CaSn2 [P-3m1], +3% uniaxial strain along [11-20] | HSE | average volume per atom 30.7 Å3/atom
SnS2 [Fd-3m] | GGA-PBEsol | average volume per atom 23.2 Å3/atom
selenium (Se) [P3$_{1}$21] | PET-OMat-S+D3(BJ) (machine-learned potential) | average volume per atom 25.3 Å3/atom; vs lab value: volume = 27.26 Å³/atom (diffraction)
HfNb$_{2}$Al [P4/mmm] | r2SCAN+SOC | average volume per atom 18.4 Å3/atom
ordered In$_{0.25}$Ga$_{0.75}$P$_{0.25}$Sb$_{0.75}$ [R3m] | PET-OMat-S (machine-learned potential) | average volume per atom 29.1 Å3/atom
IrB3 [P-6m2] | GGA-PBEsol | average volume per atom 8.4 Å3/atom
Pd$_{3}$AlGa$_{2}$O$_{6}$ [C2/m] | MS-B86bl | average volume per atom 11.2 Å3/atom
Mg2YAs2 [P-3m1] | PET-OMAD-S (machine-learned potential) | average volume per atom 21.9 Å3/atom
ZrAuAl [Amm2] | MACE-MPA-0 (machine-learned potential) | average volume per atom 18.6 Å3/atom
ordered ZnAl$_{1.5}$Ga$_{0.5}$O$_{4}$ [R$\bar{3}$m] | r²SCAN | average volume per atom 9.6 Å3/atom
ordered In$_{0.5}$Ga$_{0.5}$As$_{0.25}$P$_{0.5}$Sb$_{0.25}$ [P2], ε$_{biax}$ = +1% in the (100) plane | DFT-LDA | average volume per atom 25.1 Å3/atom
SnGe3Si6 [R3m], -1.2% biaxial strain in the (0001) plane | GFN1-xTB (tight binding) | average volume per atom 23.2 Å3/atom
stannite copper cadmium tin selenide, ε$_{biax}$ = -3.6% in the (100) plane | GGA-PBEsol | average volume per atom 23.4 Å3/atom; vs lab value: unstrained Cu2CdSnSe4 (I-42m): volume = 24.26 Å³/atom (diffraction)
FrAu$_{3}$S$_{2}$ [P$\bar{3}$m1] | LDA+SOC | average volume per atom 26.7 Å3/atom
InGa$_{2}$PSb$_{2}$ [P3m1], under 6 GPa | r²SCAN | average volume per atom 25.5 Å3/atom
Sb$_{3}$Ga$_{2}$N$_{4}$As [R3m] | r²SCAN | average volume per atom 19.2 Å3/atom
hexagonal yttrium disilicide | DFT-LDA | average volume per atom 18.1 Å3/atom; vs lab value: volume = 17.71 Å³/atom (diffraction)
8H-silicon carbide [P6$_{3}$mc], under uniaxial strain of -3% in the [1$\bar{1}$00] direction | PET-OMAD-S (machine-learned potential) | average volume per atom 10.1 Å3/atom; vs lab value: unstrained SiC (8-layer polytype, P63mc): volume = 10.34 Å³/atom (diffraction)
Ga$_{2}$AlN$_{2}$As [P3m1], under 2 GPa | SG4 | average volume per atom 14.0 Å3/atom
YLu$_{2}$F$_{3}$Br$_{6}$ [C2/m] | PET-OMAD-S+D3(BJ) (machine-learned potential) | average volume per atom 26.0 Å3/atom
platinum disulfide (PtS$_{2}$) [P6$_{3}$mc] | DFT-LDA | average volume per atom 17.9 Å3/atom; vs lab value: PtS2 (P-3m1): volume = 18.26 Å³/atom (diffraction)
Sc3IrRh2Ga3 [P-62m] | PET-OMAD-S (machine-learned potential) | average volume per atom 16.1 Å3/atom
indium nitride (InN) [F$\bar{4}$3m], under 5 GPa | PET-OMat-S (machine-learned potential) | average volume per atom 15.5 Å3/atom; vs lab value: InN (P63mc) at ambient pressure: volume = 15.39 Å³/atom (diffraction)
ordered KAl$_{0.5}$In$_{0.5}$O$_{2}$ [P2/m] | vdW-DF-cx | average volume per atom 13.0 Å3/atom
B2NP [R3m], +1.5% biaxial strain in the (10-10) plane | GGA-PBEsol | average volume per atom 8.9 Å3/atom
barium aluminate (BaAl$_{2}$O$_{4}$) [Ama2] | r2SCAN+D4 | average volume per atom 14.7 Å3/atom; vs lab value: BaAl2O4 (P6322): volume = 14.88 Å³/atom (diffraction)
α-TeO2 [P41212] | SevenNet-l3i5+D3(BJ) (machine-learned potential) | average volume per atom 14.6 Å3/atom; vs lab value: volume = 14.66 Å³/atom (diffraction)
LiCuP2 [C2/m] | PET-MAD-S 1.6 (machine-learned potential) | average volume per atom 17.9 Å3/atom
Ca$_{2}$HgCuP$_{2}$ [P$\bar{6}$m2] | HSE | average volume per atom 21.1 Å3/atom
Zn$_{4}$InGaO$_{7}$ [P6$_{3}$/mmc], ε$_{biax}$ = -2.4% in the (0001) plane | MACE-MPA-0 (machine-learned potential) | average volume per atom 12.0 Å3/atom
In$_{2}$AlNSb$_{2}$ [P3m1], under 2 GPa | DFT-LDA | average volume per atom 24.2 Å3/atom
Ga$_{3}$NPSb [P3m1], under 6 GPa | r²SCAN | average volume per atom 18.5 Å3/atom